wurtzite GaN in P63mc, +1.2% uniaxial strain along [11-20] by r2SCAN meta-GGA -> theoretical band gap 2.24 eV; vs experimental value: unstrained GaN (wurtzite, P63mc): band gap 3.4 eV (optical)
LaCuSe2 in C2/m by PET-OMAD-S (machine-learned potential) -> shear modulus (Hill average) 11.87 GPa, Young's modulus (Hill average) 32.80 GPa, Poisson's ratio (Hill average) 0.381, longitudinal speed of sound in a polycrystal 3.214 km/s, transverse speed of sound in a polycrystal 1.407 km/s, elastic Debye temperature 161.9 K
InCo$_{2}$Mn in Fm$\bar{3}$m, cubic by HSE06 hybrid DFT (remark: doubtful) -> bulk modulus 89 GPa
tetragonal MgAg2SiTe4 in I-42m, -2% biaxial strain in the (100) plane by SG4 -> energy relative to the unstrained cell 2.908 meV/atom, mean in-plane stress, positive in tension -0.757 GPa
In3Te4 in R-3m, -0.5% biaxial strain in the (0001) plane by r2SCAN+D3(BJ) (remark: without LO-TO splitting) -> highest zone-center phonon 161 cm⁻¹
Cd$_{4}$S$_{2}$SeTe in R3m, rhombohedral, -0.75% uniaxial strain along [1-100] by DFT (PBEsol) -> energy relative to the unstrained cell 0.190 meV/atom, uniaxial stress, positive in tension -0.297 GPa
RuCrZrMo in P4mm, tetragonal by rev-vdW-DF2 (remark: doubtful: it includes the strain energy of another functional's geometry) -> formation energy -0.07 eV per atom
CaRb$_{2}$Cl$_{2}$I$_{2}$ in I4/mmm, tetragonal, at 6 GPa by B3LYP -> theoretical smallest direct gap 5.562 eV
Ti$_{2}$CuSbP$_{2}$ in Pmm2, orthorhombic by r2SCAN meta-GGA -> density 5.881 g/cm³, mean distance to the nearest neighbour 2.587 Å, mean distance from Sb to its 5 nearest neighbours 2.755 Å, mean distance from P to its 5 nearest neighbours 2.609 Å
Zr$_{2}$VS$_{6}$ in P$\bar{3}$1m, trigonal by DFT-LDA -> magnetic moment 0.11 μB per atom
Sn$_{2}$HfS$_{3}$Se$_{3}$ in P3m1, trigonal by r2SCAN+D3(BJ) -> formation energy -0.91 eV per atom
B5P2AsBi2 in C2, at 20 GPa by r2SCAN meta-GGA -> lattice constant a 10.57 Å, lattice constant b 4.747 Å, lattice constant c 7.468 Å, density 7.597 g/cm³, mean distance to the nearest neighbour 1.974 Å, shortest distance from Bi to its first shell of neighbours 2.228 Å
AgPd in P$\bar{6}$m2, hexagonal by SevenNet-0 (machine-learned potential) (remark: without LO-TO splitting) -> highest zone-center phonon 185 cm⁻¹
Ga$_{2}$InBP$_{4}$ in R3m, rhombohedral by MACE-MPA-0 (machine-learned potential) -> volume 19.8 Å³ per atom
Y4Al3GaO12 in P-1 by DFT (PBEsol) (remark: without LO-TO splitting) -> highest zone-center phonon 701 cm⁻¹
Cu$_{2}$RbCs$_{3}$P$_{2}$ in Pm, monoclinic by r2SCAN+D4 (remark: doubtful) -> mean electronic relative permittivity 6.092, long-wavelength refractive index (mean over directions) 2.468